Simulation summary

[r²SCAN with independent particles and r²SCAN's gap] tetragonal CsAuCl3 perovskite (space group I4/mmm), gap: own, wavelength: 589, thickness: 30: electronic permittivity by independent particles = 8.13
[r2SCAN] TlPb2Nb3O10 (space group Pmc21): density-of-states mass of the electrons = 1.59 mₑ, electron mass in the lightest direction = 0.43 mₑ, electrons' distance to the next band at their edge = 0.01 eV, density-of-states mass of the holes = 1.61 mₑ, hole mass in the lightest direction = 0.54 mₑ, hole mass in the heaviest direction = 10.41 mₑ
[r2SCAN] Nd4Cu3As8 (space group P-42m): density = 7.20 g/cm³, energy above competing phases = 44 meV/atom, states at Fermi level = 0.38 per eV per atom
[PBEsol] CsGa2SnGe3Te2 (space group Amm2): density = 5.38 g/cm³, states at Fermi level = 0.21 per eV per atom
[r2SCAN] RbGeI3 (space group R3c): electronic permittivity by r2SCAN = 5.03
[r²SCAN+rVV10] Rb2K2Nb2O7 (space group P-3m1): net magnetic moment = 0.00 μB per atom
[r²SCAN+rVV10] Pb2OSe (space group Pmmn): volume = 25.3 Å³ per atom
[PBEsol] Li2HgIn (space group Fm-3m): logarithmic mean energy of the phonons that couple = 8.3 meV, London penetration depth without defects = 30 nm, coherence length without defects = 695 nm, spread of the superconducting gap over the Fermi surface = 24 %, product of λ and the phonons' mean square energy = 170 meV²
[anisotropic Eliashberg theory in r²SCAN] Rh3Be2 (space group I4/mmm): superconducting temperature by anisotropic Eliashberg theory in r2SCAN = 2.5 K
[r²SCAN, from the optical spectrum] Mg6AuGa2 (space group P-6): plasma energy of the free electrons = 5.15 eV
[PBEsol] B20 RhSi: volume = 12.8 Å³ per atom [observed: RhSi (P21/c): volume 13.04 Å³/atom (diffraction)]
[r2SCAN] beta-ScO(OH): formation energy = -2.81 eV per atom [observed: ScO(OH) (orthorhombic): formation enthalpy -2.8328 eV/atom (298 K)]